r²SCAN predicts that tetragonal TiSnS4 (I-4, #82) (superlattice period 1 + 1) has a heat of formation of -0.83 eV atom⁻¹.
GGA-PBEsol gives LiCu3 (I4/mmm) a heat of formation of -0.01 eV atom⁻¹.
r²SCAN predicts that tetragonal Ba2ScBiN6 (P4/mmm, #123) (superlattice period 1 + 1) (remark: doubtful) has a heat of formation of 0.38 eV atom⁻¹.
r2SCAN+rVV10 predicts that orthorhombic HfTiCo2B6 (Amm2, #38) (superlattice period 1 + 1) has a heat of formation of -0.72 eV atom⁻¹.
Experiment gives Ag3Sn (Pmmn) a formation enthalpy of -18.76 kJ/mol (298.15 K, solid-state EMF at 327-427 K). mBEEF gives Ag3Sn (I4/mmm) (remark: doubtful: it includes the strain energy of another functional's geometry) a heat of formation of -0.02 eV atom⁻¹.
mBEEF gives triclinic InHSe (P-1, #2) (remark: doubtful: it includes the strain energy of another functional's geometry) a heat of formation of -0.40 eV atom⁻¹.
SOGGA predicts that orthorhombic ordered NbSe0.5S0.5 (Pmm2, #25) (superlattice period 3 + 3) has a heat of formation of -0.90 eV atom⁻¹.
r²SCAN gives orthorhombic TaRuCoPt (Pmmm, #47) a heat of formation of -0.41 eV atom⁻¹.
HSE gives RbKCu2C4 (Pmmm) (2 + 2 superlattice) a heat of formation of 0.23 eV atom⁻¹.
LDA gives orthorhombic Cu2GeSTe2 (Imm2, #44) (remark: doubtful: it includes the strain energy of another functional's geometry) a heat of formation of -0.15 eV atom⁻¹.
Experiment gives CoSi (FeSi type, P213) a formation enthalpy of -24 kcal/mol, or -0.52 eV/atom. AM05 gives orthorhombic cobalt monosilicide (CoSi) (Pnma, #62) (remark: doubtful: it includes the strain energy of another functional's geometry) a heat of formation of -0.65 eV atom⁻¹.
HSE predicts that tetragonal KBrF (I4/mmm, #139) has a heat of formation of -1.89 eV atom⁻¹.
Experiment gives AgGaS2 (I-42d) a formation enthalpy of -302.8 kJ/mol (298 K, EMF). WC gives chalcopyrite silver gallium sulfide (I-42d, #122) (remark: doubtful: it includes the strain energy of another functional's geometry) a heat of formation of -0.52 eV atom⁻¹.
AM05 gives tetragonal ordered Cr4In0.5Ga0.5 (P4/m, #83) (superlattice period 1 + 1) (remark: not the ground state; doubtful: it includes the strain energy of another functional's geometry) a heat of formation of 0.15 eV atom⁻¹.
SOGGA predicts that trigonal discandium carbide (Sc2C) (P-3m1, #164) has a heat of formation of -0.43 eV atom⁻¹.
MS-PBEl predicts that MnRuAs2P2 (P2/m) (1 + 1 superlattice) (remark: doubtful: it includes the strain energy of another functional's geometry) has a heat of formation of -0.37 eV atom⁻¹.
RPA@PBEsol predicts that tetragonal FeCoNi2 (P4/mmm, #123) (remark: doubtful: it includes the strain energy of another functional's geometry) has a heat of formation of -0.07 eV atom⁻¹.
r²SCAN predicts that LaAlTe2 (Pm) has a heat of formation of -1.23 eV atom⁻¹.
rev-vdW-DF2 predicts that Mo2S2SeTe (P3m1) has a heat of formation of -0.72 eV atom⁻¹.
rSCAN predicts that monoclinic HfTiWAl2Ga (P2/m, #10) (superlattice period 2 + 2) (remark: doubtful: it includes the strain energy of another functional's geometry) has a heat of formation of -0.35 eV atom⁻¹.
PET-OMAD-S+D3(BJ) (machine-learned potential) predicts that rhombohedral TiSeHBr (R3m, #160) has a heat of formation of -1.06 eV atom⁻¹.
r²SCAN predicts that Ag4SiGeS2Te4 (Cm) (1 + 1 superlattice) has a heat of formation of -0.16 eV atom⁻¹.
GGA-PBEsol gives Ti2CoRhCu2 (Amm2) (1 + 1 superlattice) a heat of formation of -0.37 eV atom⁻¹.
GGA-PBEsol predicts that BaSrNi6 (R-3m) (2 + 2 superlattice) has a heat of formation of -0.01 eV atom⁻¹.